{"formula": "B4 zinc(II) oxide(10-10)", "case": "8.5 Å film", "xc": "HSE06@PBE", "IP [eV]": 7.35, "observed": "ionisation energy = 7.82 eV ((10-10) face)"}
{"formula": "HgCd2ZnO4(11-20)", "sg": "No. 156", "case": "5.2 Å film", "xc": "vdW-DF2", "remark": "doubtful: it includes the strain energy of another functional's geometry", "E_surf [J/m^2]": 0.85}
{"formula": "indium monotelluride (InTe)", "case": "nanosheet", "xc": "HSE06", "EA [eV]": 3.63}
{"formula": "orthorhombic GeS", "sg": "Pnma", "case": "sheet, 2 layers", "xc": "rev-vdW-DF2", "IP [eV]": 5.12, "observed": "GeS (orthorhombic layered, Pnma): ionisation energy = 5.74 eV (XPS)"}
{"formula": "MgZnW2O8", "sg": "No. 3", "case": "V(W) (q = 0) (site 2 of 2), 24-atom cell", "xc": "PBEsol", "average outward displacement of the defect's nearest neighbors [Å]": 0.185, "maximum host-atom displacement [Å]": 0.289}
{"formula": "manganese(II) sulfide (MnS)", "sg": "No. 166", "case": "C(i) (q = 0), 28-atom cell", "xc": "rSCAN", "total magnetic moment per cell [μB]": 2, "largest on-site spin moment [μB]": 4.211}
{"formula": "NbMo3C2N2", "sg": "P3m1", "xc": "r2SCAN+rVV10", "density of states within about 0.4 eV of the Fermi energy [states/eV per atom]": 0.274}
{"formula": "ordered Si0.5Ge0.5C", "sg": "No. 115", "xc": "PBEsol", "calculated band gap E_g [eV]": 1.39}